Simulation summary

Hf₂Te (space group C2/m, #12), biaxial ε∥ = +1%, (001) plane by PET-OMat-S (machine-learned potential) → volume per atom 24.5 Å3/atom
Pt₅Cu₃ (space group R3̄m, #166) by MACE-MPA-0 (machine-learned potential) (remark: without LO-TO splitting) → highest optical phonon frequency at Γ 207 1/cm
BaAg₂SiSe₄ (space group I4̄2m, #121) by mBEEF → volume per atom 27.0 Å3/atom
ordered Cu₂GeSe₁.₅S₁.₅ (space group Pmm2, #25), ordering with Pmm2 symmetry, 50% of pairs unlike by PBEsol → 589 nm reflectivity 25.12 %, index of refraction at 589 nm 2.414, extinction coefficient κ (λ = 589 nm) 1.113, index of refraction at 193 nm 2.018, extinction coefficient κ (λ = 193 nm) 1.683
MnIrO₄ (space group C2/m, #12) by rVV10 → crystallographic density Dx 7.559 g/cc, mean NN distance 1.958 Å, lattice parameter a 10.03 Å, lattice parameter b 3.046 Å, unit-cell edge length c 5.221 Å, conventional unit-cell parameter β 121.0 deg
MoWCo4Ni2 (space group Cmmm), +2.4% biaxial strain in the (010) plane by v2-sregTM → N(E) within ~0.2 eV of EF 1.156 states/eV per atom
C₂H₄N₂S₂ (space group P2₁/c, #14) by rVV10 → volume per atom 12.1 Å3/atom
Hg₅Al₂ (space group I4/mmm, #139), under 2.5 GPa by rSCAN → N(E) within ~0.2 eV of EF 0.347 states/eV per atom
BeMg₇S₆Se₂ (space group P3m1, #156) by HLE16 → computed Eg (direct) 3.878 eV
NiCO3 (space group R-3c), +2% uniaxial strain along [1-100], other dimensions held by r2SCAN (remark: not the ground state) → reciprocal of the direction-averaged inverse hole effective mass 1.669 m₀, maximum spin magnetic moment on a single atom 1.709 μ_B, strain energy Es 3.024 meV/atom, tension-positive uniaxial stress 5.896 GPa [observed: NiCO3 (R-3c): ordered moment = 1.9 μB (for Ni, at 4.5 K, by neutron diffraction, on a powder)]
AuPbBi (space group P3m1, #156) by HSE06 (remark: doubtful: it includes the strain energy of another functional's geometry) → E_form 0.00 eV atom⁻¹
B₂SbAs (space group Cm, #8), ordering with Cm symmetry, 50% of pairs unlike by r2SCAN → E_form 0.18 eV atom⁻¹